Calculated properties

SSeW in P3m1, (0001) in-plane biaxial strain of +1.5%, no out-of-plane cell relaxation | N12-SX | calculated band gap: 0.8 eV [observed: SSeW (R3m): optical gap 1.84 eV (film, 1 layer, photoluminescence band centre)]
tetragonal CaTiO3 in I4/mcm, +0.8% uniaxial strain along [100] | DFT (PBEsol) (remark: doubtful) | mean electron mass: 0.75 electron masses
CaGaIrSn in Cmc21, at p = 1 GPa | r2SCAN meta-GGA (remark: doubtful) | longest distance from Ga to its first shell of neighbours: 3.231 Å
AuBa6Ni in P-31c, +1.5% [1-100]/[0001] shear strain | HSE06 hybrid DFT | calculated band gap: 0.0 eV
S2Te in P63/mmc | r²SCAN50 (remark: doubtful: it includes the strain energy of another functional's geometry) | energy relative to the P212121 structure: 442.6 meV/atom
Ni7Pt in P-6m2, (0001) in-plane biaxial strain of +2.4%, no out-of-plane cell relaxation | SevenNet-l3i5 (machine-learned potential) | energy relative to the unstrained cell: 17.80 meV/atom | mean in-plane stress, positive in tension: 9.575 GPa
Cu4NbRu in F-43m | DFT (PBEsol) | volume: 12 Å³ per atom
C4FeO4 in Ibam | r²SCAN+rVV10 | lattice constant a: 6.614 Å | lattice constant b: 13.61 Å | lattice constant c: 5.425 Å | density: 2.284 g/cm³ | mean distance to the nearest neighbour: 1.223 Å